Simulation summary

At the r2SCANh level, cubic PrB6 [Pm-3m] shows a formation energy per atom of -0.56 eV per atom. According to LDA, Ta4AlC3 [P63/mmc] has a formation energy per atom of -0.66 eV per atom. According to AM05, monoclinic CdP4 [P2_1/c] has a formation energy per atom of -0.08 eV per atom. According to BLYP, alpha-KLuW2O8 has a formation energy per atom of -2.69 eV per atom. Measurements on WB (I41/amd) find a formation enthalpy of -66.1 kJ/mol (tetragonal, 298 K). According to optB86b-vdW, alpha-WB [I41/amd] has a formation energy per atom of -0.37 eV per atom. At the optB86b-vdW level, triclinic La4Cu6MnS10 [P-1] shows a formation energy per atom of -1.28 eV per atom. Experiment gives Sn2S3 (Pnma) a formation enthalpy of -263.59 kJ/mol (298 K). At the r2SCAN, corrected for spin-orbit coupling level, ottemannite Sn2S3 shows a formation energy per atom of -0.48 eV per atom. As measured, BaS (Fm-3m) has a formation enthalpy of -440 kJ/mol (NaCl type (B1), 298 K). At the vdW-DF-cx level, B1 BaS shows a formation energy per atom of -2.23 eV per atom. According to HSE06, orthorhombic CsPbBr3 has a formation energy per atom of -1.42 eV per atom. When OsSe2 (Pa-3) is measured, the formation enthalpy is -120.1 kJ/mol (cubic, 298 K). At the r²SCAN level, pyrite-type OsSe2 shows a formation energy per atom of -0.27 eV per atom. At the MS2 level, stannite Cu2CdSnSe4 shows a formation energy per atom of -0.31 eV per atom. When Zr5Si3 (P63/mcm) is measured, the formation enthalpy is -614.2 kJ/mol (hexagonal). According to HSE06, Mn5Si3-type Zr5Si3 has a formation energy per atom of -0.93 eV per atom. Experimentally, Zr5Pb3 (P63/mcm) has a formation enthalpy of -404 kJ/mol (give or take 0.032, by direct synthesis calorimetry). At the r²SCAN level, hexagonal Zr5Pb3 [P6_3/mcm] shows a formation energy per atom of -0.38 eV per atom. In experiments on HfSi (Pnma), the formation enthalpy is -34 kcal/mol (298 K, listed as formation energy). According to r²SCAN, FeB-type HfSi [Pnma] has a formation energy per atom of -0.85 eV per atom. In the lab, CuFeO2 (R-3m) shows a formation enthalpy of -122.5 kcal/mol, or -1.328 eV/atom (298 K). At the r2SCAN+D4 level, delafossite CuFeO2 shows a formation energy per atom of -1.25 eV per atom. At the LAK level, Fe2MnGa [Fm-3m] shows a formation energy per atom of -0.03 eV per atom. At the LAK level, Fe2P-type Pt2Ge shows a formation energy per atom of -0.34 eV per atom. Experimentally, ZrSiO4 (I41/amd) has a formation enthalpy of -2033.4 kJ/mol (zircon). According to revTPSS, ZrSiO4 [I41/amd] has a formation energy per atom of -3.19 eV per atom. Experimentally, NiSe2 (Pa-3) has a formation enthalpy of -0.37582 eV/atom. At the PET-OMat (a learned potential that was trained on PBE), at its own relaxed structure and not DFT's level, pyrite-type NiSe2 [Pa-3] shows a formation energy per atom of -0.23 eV per atom. According to AM05, orthorhombic CsErZnSe3 [Cmcm] has a formation energy per atom of -1.40 eV per atom. As measured, KBH4 (crystalline, Fm-3m) has a formation enthalpy of -228.8 kJ/mol (powder, 298.15 K). At the revPBE+D3 level, β-KBH4 shows a formation energy per atom of -0.41 eV per atom. According to MS2, stannite-type Cu2CoSnS4 has a formation energy per atom of -0.34 eV per atom. Measurements on Sr2MgSi2O7 (P-421m) find a formation enthalpy of -921.74 kcal/mol (298 K). At the revPBE+D3 level, Sr-åkermanite (Sr2MgSi2O7) [P-421m] shows a formation energy per atom of -2.99 eV per atom. According to PBE0, spinel Sn3N4 [Fd-3m] has a formation energy per atom of 0.22 eV per atom. When GeP (C2/m) is measured, the formation enthalpy is -0.109 eV/atom (298.15 K). At the vdW-DF3-opt2 level, monoclinic GeP shows a formation energy per atom of -0.01 eV per atom. According to r2SCAN, corrected for spin-orbit coupling, chalcopyrite LiGaTe2 [I-42d] has a formation energy per atom of -0.74 eV per atom. According to revPBE, PtTe [R-3m] has a formation energy per atom of -0.33 eV per atom. At the MACE-MPA-0 (a learned potential that was trained on PBE), at its own relaxed structure and not DFT's level, cubic GdIn3 [Pm-3m] shows a formation energy per atom of -0.45 eV per atom. Experiment gives Fe3Al2Si3O12 (Ia-3d) a formation enthalpy of -5261.3 kJ/mol (almandine, 298 K). According to vdW-DF-cx, almandine (Fe3Al2Si3O12) has a formation energy per atom of -2.32 eV per atom. Experimentally, Ti2O3 (R-3c) has a formation enthalpy of -1520.8 kJ/mol (298 K). According to HSEsol, corundum-type Ti2O3 has a formation energy per atom of -3.15 eV per atom. Experimentally, FeSiO3 (Pbca) has a formation enthalpy of -1195.2 kJ/mol, or -2.4775 eV/atom (ferrosilite, 298.15 K). At the PBE+D3 level, FeSiO3 orthopyroxene (remark: D3 may have made this false; it relaxed far from the starting structure) shows a formation energy per atom of -2.06 eV per atom. At the r2SCAN+D3 level, orthorhombic Cs2ZnSn3Se8 [P2_12_12_1] shows a formation energy per atom of -0.80 eV per atom.